Calculated properties

In the lab, PbBr2 (Pnma) shows an optical gap of 3.93 eV (8 K, two-photon excitation spectroscopy).
Task: estimate the r²SCAN result for PbBr2 (space group P-3m1).
Answer: theoretical band gap 2.81 eV